crystal & space group & case & method & remark & result & expt. \\
\hline
Sn2Ge2STe3 & Cm, no. 8 & - & PBE & - & shortest Sn nearest-neighbour distance 2.761 Å; longest Sn–X distance (X = first-shell neighbor) 3.346 Å & - \\
β-GaSe & P63/mmc & -2.25% biaxial strain in the (0001) plane & GW (G0W0@PBEsol) & - & theoretical Eg 2.02 eV & unstrained GaSe (P63/mmc): band gap = 2.0 eV \\
TiMn2 & P63/mmc & - & PBE & - & D(E) averaged from about 0.4 eV below to about 0.4 eV above EF 1.287 states/eV per atom & - \\
SnGe2O6 & C2, no. 5 & under biaxial strain of +2% in the (010) plane & PBEsol & doubtful & hole effective mass (harmonic mean over directions) 7.008 m₀ & - \\
Li4AlTaO6 & Amm2, no. 38 & - & PBEsol & - & hole effective mass (harmonic mean over directions) 1.971 m₀ & - \\
Fe4Ta2O9 & P-3c1, no. 165 & under biaxial strain of +1.5% in the (0001) plane & PBE & - & lattice parameter a 5.290 Å; lattice constant c 14.13 Å; density ρ 7.075 g/cm3; nearest-neighbor distance averaged over all atoms 2.008 Å; shortest Ta nearest-neighbour distance 1.925 Å; longest Ta–X distance (X = first-shell neighbor) 2.144 Å & unstrained Fe4Ta2O9 (trigonal corundum-derived, P-3c1): a = 5.232, c = 14.238 Å (296 K, powder XRD) \\
Cd3ZnSe4 & P-43m & - & CHGNet 0.3.0 (machine-learned potential) & - & longitudinal wave speed cL in a polycrystal 3.201 km/s; polycrystalline transverse sound velocity 0.980 km/s; elastic-constant Debye temperature TD 109.2 K & - \\
PdSeS & P2_1/c, no. 14 & -1% uniaxial strain parallel to [001] & rev-vdW-DF2 & - & longest S–X distance (X = first-shell neighbor) 2.366 Å; mean ε_trans 0.817 % & - \\
cubic NbC & - & - & PET-OMAD-S (machine-learned potential) & - & B0 265 GPa & bulk modulus = 296 GPa \\
willemite-II Si3N4 & - & - & GFN1-xTB (tight binding) & - & conduction-band effective mass 0.76 m₀ & Si3N4 (amorphous): electron mass = 0.5 m_e (film, approximate value) \\
AgBiO2 & R-3m, no. 166 & - & PBE & - & conduction-band effective mass 0.44 m₀ & - \\
Sc2V2NiCu & P4/mmm & - & PET-OMat-S (machine-learned potential) & - & E_f 0.01 eV per atom & - \\
CuBiSCl2 & Cmcm, no. 63 & - & PBE+D3(BJ) & - & volume per atom 21.3 Å³/atom & volume = 21.81 Å³/atom (diffraction) \\
t-Te & - & - & PBE+D3(BJ) & - & volume per atom 32.1 Å³/atom & volume = 33.99 Å³/atom (diffraction) \\
ordered Ge0.3Si0.7 & Imm2, no. 44 & under biaxial strain of +3% in the (001) plane & PBE & doubtful: the gap is so narrow that the bands may be crossed or inverted & theoretical Eg 0.14 eV & Ge0.3Si0.7 (alloy, amorphous): optical gap = 1.5 eV (film, hydrogenated (a-SiGe:H), Tauc plot) \\
CdHg2Te3 & Imm2 & - & Stillinger-Weber (force field) & - & volume per atom 33.8 Å³/atom & - \\
MgO & F-43m, no. 216 & keeping the ZnO lattice & PBEsol & without LO-TO splitting & highest Γ-point phonon frequency 507 cm⁻¹ & unstrained MgO (rocksalt, Fm-3m): highest zone-centre phonon = 396 cm⁻¹ (single crystal, 300 K, infrared spectroscopic ellipsometry) \\
ordered In0.75Al0.25N & R-3m, no. 166 & - & PBEsol & - & stiffness matrix element C33 400.6 GPa; stiffness matrix element C44 106.4 GPa; Voigt-Reuss-Hill Poisson ratio ν_VRH 0.261; longitudinal wave speed cL in a polycrystal 6.660 km/s; polycrystalline transverse sound velocity 3.785 km/s; elastic-constant Debye temperature TD 555.2 K & - \\
Pt3NiGeSi3 & Pm, no. 6 & P = 2.5 GPa & PBEsol & - & volume per atom 14.3 Å³/atom & - \\
TlBiS2 & R-3m & -0.75% biaxial strain in the (0001) plane & PBE & - & E_strained − E_unstrained 0.765 meV atom⁻¹; average in-plane normal stress (+ tensile, − compressive) -0.558 GPa & - \\
CuAu-ordered GaSb0.5As0.5 & - & under biaxial strain of +0.8% in the (100) plane & optB88-vdW & - & minimum optical phonon frequency ω_min at the Γ point (imaginary modes negative) 70.69 cm⁻¹ & - \\
tetrataenite (FeNi) & - & - & AM05 & - & volume per atom 10.7 Å³/atom & volume = 11.49 Å³/atom (diffraction) \\
Zr3Ge3Si6N16 & P1, no. 1 & - & r2SCAN & - & density ρ 4.235 g/cm3; nearest-neighbor distance averaged over all atoms 1.770 Å; lattice parameter a 6.072 Å; lattice parameter b 8.068 Å; lattice constant c 8.140 Å; average distance from the Zr site to its 4 nearest neighbors 2.046 Å & - \\
Fe2Mn3 & I4/mmm, no. 139 & - & PET-OMat-S (machine-learned potential) & not the ground state & volume per atom 11.1 Å³/atom & - \\
BaCaHf2O6 & Amm2, no. 38 & - & TPSS & doubtful & hole effective mass (harmonic mean over directions) 1.707 m₀ & - \\
RbLiTa2O6 & Amm2 & -3% biaxial strain in the (001) plane, other dimensions held & revPBE & - & conduction-band effective mass 0.49 m₀ & - \\
TaW4 & Fmmm, no. 69 & - & EAM (force field) & - & minimum optical phonon frequency ω_min at the Γ point (imaginary modes negative) 69.21 cm⁻¹ & - \\
cubic perovskite CaSnO3 & Pm-3m, no. 221 & - & PET-MAD-S 1.6 (machine-learned potential) & - & volume per atom 13.0 Å³/atom & volume = 10.97 Å³/atom (diffraction) \\
monoclinic HfO2 & P2_1/c, no. 14 & - & PBEsol & - & conduction-band effective mass 1.26 m₀ & - \\
LiNiO2 & C2/m, no. 12 & P = 10 GPa & MACE-MPA-0 (machine-learned potential) & - & volume per atom 8.1 Å³/atom & - \\
VSnTe4 & P2/m, no. 10 & - & rVV10 & not the ground state & average distance from the Sn site to its 6 nearest neighbors 3.056 Å & - \\
InAl2P3 & P3m1, no. 156 & - & PBE0@PBE & - & theoretical minimum direct energy gap 3.561 eV & - \\